Task: estimate the RPBE result for Sb2TaOsO8 in #82.
Answer: calculated electronic band gap 0.00 eV

Q: What does rSCAN give for the copper iron bromide CuFeBr4 in #65 (remark: doubtful: it includes the strain energy of another functional's geometry)?
A: The E_form is -0.66 eV atom⁻¹.

Task: estimate the PBEsol result for RbGeBrI2 in #8 (+1.2% axial strain in the [001] direction).
Answer: atomic volume 39.1 Å³ per atom

Task: estimate the PBE result for K4ZnPAs in #160 (remark: without LO-TO splitting).
Answer: highest Γ-point phonon frequency 377 cm^-1

Task: estimate the PBEsol result for Pb2ZrSnO6 in Amm2.
Answer: unit cell dimension a 8.170 Å, cell parameter along the b axis 5.838 Å, c-axis length 5.922 Å, mass density 8.469 g/cc and average nearest-neighbor distance ⟨dNN⟩ 2.101 Å

Q: What does PBEsol give for ordered Hf0.5Ti0.5O2 in #4 (-2.25% biaxial (001) strain at constant perpendicular cell length)?
A: The calculated electronic band gap is 2.55 eV.
Experimentally, Hf0.5Ti0.5O2 (orthorhombic, Pbcn) has an optical gap of 3.42 eV (film, annealed, indirect allowed transition, XPS Hf:Ti 0.38:0.62, optical absorption).

Q: What does PBEsol+SOC give for intermetallic Au2In in #194 (under an applied pressure of 10 GPa)?
A: The calculated electronic band gap is 0.00 eV.

Q: What does MACE-MPA-0 (machine-learned potential) give for rhodochrosite (MnCO3) in R-3c (-1.5% biaxial strain in the (10-10) plane)?
A: The strain energy is 2.290 meV atom⁻¹ and the mean in-plane stress σ∥ (positive = tensile) is -2.244 GPa.

Task: estimate the LAK result for InScN2 in P3m1.
Answer: calculated electronic band gap 1.95 eV

Task: estimate the LAK result for ordered In0.5Ga0.5 in #221.
Answer: calculated electronic band gap 0.00 eV

Task: estimate the LAK result for the sodium tantalum niobium oxide Na2TaNbO6 in #25 (under an applied pressure of 12 GPa).
Answer: atomic volume 12.0 Å³ per atom

Task: estimate the r2SCAN result for VFe2Al in Fm-3m (+2% biaxial strain in the (110) plane).
Answer: atomic volume 11.6 Å³ per atom

Task: estimate the LDA result for intermetallic MgCu4Sn in #216 (+1% axial strain in the [110] direction).
Answer: electronic density of states near the Fermi level (within about 0.2 eV) 0.148 states/eV per atom

Q: What does PBEsol give for ordered Sn0.2Ge0.1Si0.7 in #44 (+3% [001]/[100] shear strain)?
A: The strain energy is 3.561 meV atom⁻¹ and the shear component of the stress tensor is 1.674 GPa.

Q: What does PBE+U give for the strontium indium chromium oxide Sr3InCrO6 in #167?
A: The magnetic moment per atom is 0.00 μB/atom.

Task: estimate the PBEsol result for sodium fluoride in #194.
Answer: atomic volume 15.2 Å³ per atom
As measured, NaF (Fm-3m) has a volume of 12.44 Å³/atom (303 K, diffraction).